DFT results

Within LDA, PbBrI (space group P3m1, #156) (under biaxial strain of +1.6% in the (0001) plane, other dimensions fixed) (remark: without LO-TO splitting) is found to have a top optical phonon of 127 cm-1.
Within vdW-DF2, PtSeTe (space group P3m1) (at 0.5 GPa) (remark: doubtful: it relaxed to a cell whose proportions differ from the given one's by over 8%) is found to have a density of states within about 0.2 eV of the Fermi level of 0.319 states/eV per atom and a mean Fermi velocity of 4.139 10⁵ m/s.
In the lab, SiO2 (P42/mnm) at ambient pressure shows a volume of 7.77 Å³/atom (diffraction). stishovite (SiO2) (space group P42/mnm) (at 6 GPa) was studied in BKS (force field), where its volume equals 8 Å³/atom.
Nb2PbS (space group Imm2, #44) was studied in PW91, where its density of states within about 0.2 eV of the Fermi level equals 0.723 states/eV per atom and its mean Fermi velocity equals 2.706 10⁵ m/s.